Simulation summary

Formula	Space group	Method	Remark	Formation energy from the elements [eV/atom]	observed
Pb3S2Se	I4/mmm	DFT-PBEsol	-	-0.55	-
Sb2Ba2CuO6	I4/mmm	vdW-DF-C09	-	-1.79	-
β-Si3N4	P63/m	RPBE	doubtful: it includes the strain energy of another functional's geometry	-1.00	formation enthalpy = -828 kJ/mol (powder, 298.15 K, fluorine combustion calorimetry)
NaSbF4	R-3m	DFT-r2SCAN	-	-2.58	-
corundum-type Ga2O3	-	DFT-r2SCAN	doubtful: it includes the strain energy of another functional's geometry	-2.07	Ga2O3 (C2/m): formation enthalpy = -1089 kJ/mol, or -2.257 eV/atom (298.15 K)
BaCoSnTe4 (barium cobalt tin telluride)	I-4	DFT-PBE	-	-0.43	-
Hf4Mo2BN	P-3m1	DFT-PBEsol	doubtful: it includes the strain energy of another functional's geometry	-0.45	-
Fe5CoTe6	P-3m1	DFT-PBEsol	doubtful: it includes the strain energy of another functional's geometry	0.00	-